Task: estimate the r2SCAN+rVV10 result for Sr2GaBi4 (I4/mmm).
Answer: strontium 4d density of states at the Fermi energy per eV per strontium atom 0.20, gallium 4s density of states at the Fermi energy per eV per gallium atom 0.026, gallium 4p density of states at the Fermi energy per eV per gallium atom 0.20, bismuth 6s density of states at the Fermi energy per eV per bismuth atom 0.028 and bismuth 6p density of states at the Fermi energy per eV per bismuth atom 0.41

Q: What does r²SCAN give for Ca2 In1 N1 Sb1 (P4/mmm, no. 123)?
A: The bulk resistivity times mean free path along the axis where the product is largest is 52.4 ×10⁻¹⁶ Ω m².

Task: estimate the r²SCAN result for As4 Hf1 Ni3 Pd1 Ti2 (Pm, no. 6).
Answer: electric field gradient V_zz at Hf 11.9 ×10²¹ V/m², η of the EFG at Hf 0.97, Hf quadrupolar coupling constant C_Q (absolute value) 969 MHz and highest-frequency Hf NQR line 187 MHz

Q: What does r²SCAN give for Pd4 Pt15 Ru1 (P4/mmm, no. 123)?
A: The average volume per atom is 15 Å^3/atom.

Task: estimate the GW (G0W0@r2SCAN) result for Ba1 O6 Pd1 Se2 (C2/c, no. 15).
Answer: computed bandgap energy 3.9 eV
Experimentally, it has a band gap of 2.15 eV (powder, diffuse reflectance absorption edge).

Q: What does r2SCAN+rVV10 shifted to the HSE06 gap give for Na2TeBr6 (R-3)?
A: The ordinary refractive index at 589 nm is 2.41 and the RI at 589 nm (along c) is 2.42.

Q: What does r2SCAN+rVV10 give for Br5 Ce1 Sc1 (P2_1/m, no. 11)?
A: The electric field gradient V_zz at Sc is 1.19 ×10²¹ V/m², the η of the EFG at Sc is 0.33, the Sc quadrupolar coupling constant C_Q (absolute value) is 6.35 MHz and the highest-frequency Sc NQR line is 1.35 MHz.

Task: estimate the r2SCAN+U shifted to the HSE06 gap result for Na9U3Si4O20F2 (P2/m).
Answer: n_∞ 1.69, ε_∞ 2.84, 589 nm refractive index 1.71, birefringence Δn at long wavelengths 0.086, optical birefringence at 589 nm 0.085 and threshold energy for direct absorption of 1 per micrometer 4.46 eV